Computed values

crystal  symmetry  case  measured  theory  remark  result
Cr3Si-type Nb3Sb  -  under 2 GPa pressure  Nb3Sb (Pm-3n) at ambient pressure: Debye temperature 345 K (by calorimetry)  PET-OMAD-S (machine-learned potential)  -  aggregate compressional wave velocity VP 5.563 km/s; S-wave velocity of the polycrystalline material 3.038 km/s; ΘD (elastic) 386.6 K
Sb2Al3P5  I-4m2, no. 119  under 3 GPa pressure  -  DFT (r2SCAN)  -  lowest ω_opt(Γ) (< 0 if imaginary) -51.90 cm⁻¹
ordered In0.6Al0.4P0.8Sb0.2  Imm2, no. 44  -0.8% uniaxial deformation along [100]  -  DFT (PBEsol)  -  lowest ω_opt(Γ) (< 0 if imaginary) 39.54 cm⁻¹
Ti2ZnSn  I-4m2, no. 119  -  -  DFT (r2SCAN)  -  ab-plane ρ × λ 29.84 10⁻¹⁶ Ω m²; ρ0λ along c 20.05 10⁻¹⁶ Ω m²
SnPb3STeSe2  Pmm2, no. 25  -  -  hybrid DFT (HSE06)  doubtful: the k-points may have missed a band edge, or a crossing of bands  theoretical energy band gap 0.53 eV
Fe2AlV  Cmmm  -  -  DFT (r2SCAN)  -  crystal density 6.901 g/cm3; ⟨dNN⟩ 2.438 Å; average distance d_avg from V to the 8 nearest atoms 2.420 Å
ScAgS2  P3m1  -  -  hybrid DFT (HSE06)  -  unit-cell parameter a 3.785 Å; c 6.774 Å; crystal density 4.285 g/cm3; ⟨dNN⟩ 2.518 Å
Ti4AlBi  C2/m, no. 12  -  -  HISS  -  atomic volume 17.5 Å³/atom
BaPt2Cu4  I4/mmm, no. 139  -  -  MACE-MPA-0 (machine-learned potential)  -  atomic volume 16.9 Å³/atom
ordered In0.5Ga0.5S0.75Se0.25  P3m1, no. 156  under 1.5 GPa pressure  -  DFT (LDA)  -  theoretical energy band gap 0.76 eV
ZnCuO2  P4/mmm, no. 123  -  -  r2SCAN+rVV10  -  atomic volume 9.4 Å³/atom
HgPbSe2  Pmc21, no. 26  -  -  AM05  -  me* 0.48 mₑ
SrIr2Ge2  Fmmm  -  -  hybrid DFT (HSE06)  -  theoretical energy band gap 0.00 eV
ZnPtO3  R3c, no. 161  -  -  r2SCAN+D3(BJ)  doubtful  average high-frequency dielectric constant 8.995; direction-averaged n(0) 2.999
Ti3Cu4  I4/mmm, no. 139  (001) in-plane biaxial strain of +1%  unstrained Ti3Cu4 (I4/mmm): ordered moment 0.17 μB (single crystal, for Ti, 5 K, single-crystal neutron diffraction)  hybrid DFT (HSE06)  -  density of states N(E) averaged over approximately EF ± 0.2 eV 0.307 states/eV per atom; near-EF spin polarization -5.32 %; highest spin moment of any atom 0.559 Bohr magnetons; E_strain 1.967 meV atom⁻¹; average in-plane stress (tensile positive) 2.061 GPa
Ta2Ag  I4/mmm, no. 139  -  -  BEEF-vdW  -  formation energy 0.21 eV/atom